Crystal; Symmetry; Case; Theory; Remark; Result; experiment
Ge2C; P3m1; at 4 GPa; DFT-PBEsol; -; "lattice constant a 3.190 Å; lattice constant c 19.60 Å; density 6.048 g/cm³; shortest distance from Ge to its first shell of neighbours 1.958 Å; change in volume -3.557 %"; -
BaMoO8P2; No. 12; +2% [001] uniaxial strain; revTPSS; -; largest spin moment on one atom 1.689 μB; BaMoO8P2 (C2/m): ordered moment 1.42 μB (for Mo, with a calculated covalent form factor, at 1.5 K, by neutron diffraction, on a powder)
ScInGa2O6 (scandium indium gallium oxide); No. 146; at 12 gigapascals; DFT-PBEsol; -; "lattice constant a 5.148 Å; lattice constant c 13.35 Å; density 6.425 g/cm³; mean distance to the nearest neighbour 1.938 Å; shortest distance from O to its first shell of neighbours 1.908 Å; longest distance from O to its first shell of neighbours 2.239 Å"; -
MgZn2O3 (magnesium zinc oxide); No. 156; +1.5% (0001) biaxial strain, out-of-plane dimension fixed; HSE06@PBE; -; calculated smallest direct gap 2.936 eV; MgZn2O3 (alloy, P63mc): band gap 3.99 eV (film, optical transmission)
CGe3Ru4; No. 146; +1.5% [0001] uniaxial strain; optB88-vdW; -; volume 14 Å³/atom; -
BNb2O; No. 166; -; MACE-MPA-0 (machine-learned potential); without LO-TO splitting; highest zone-center phonon 507 cm-1; -
W4N3 (tungsten nitride); No. 139; -; DFT (LDA); -; density of states within about 0.2 eV of the Fermi level 0.671 states/eV per atom; -
Fe3Si; Fm-3m; on the lattice of Fe3Al; DFT-PBEsol; -; lowest optical phonon at the zone centre (negative if imaginary) 231.8 cm⁻¹; -
TiMoN2 (titanium molybdenum nitride); No. 164; at 10 gigapascals; DFT-PBEsol; without LO-TO splitting; highest zone-center phonon 655 cm-1; -
La3FeAl2O9; P4/mmm; -2% biaxial strain in the (110) plane; SevenNet-0 (machine-learned potential); -; volume 11 Å³/atom; -
Al3P2As; Imm2; +2.4% biaxial strain in the (001) plane, other dimensions held; DFT (LDA); -; "mean distance to the nearest neighbour 2.406 Å; shortest distance from P to its first shell of neighbours 2.394 Å; longest distance from P to its first shell of neighbours 2.406 Å"; -
Hg5S3Se2; R3m; -; Stillinger-Weber (force field); without LO-TO splitting; highest zone-center phonon 343 cm-1; -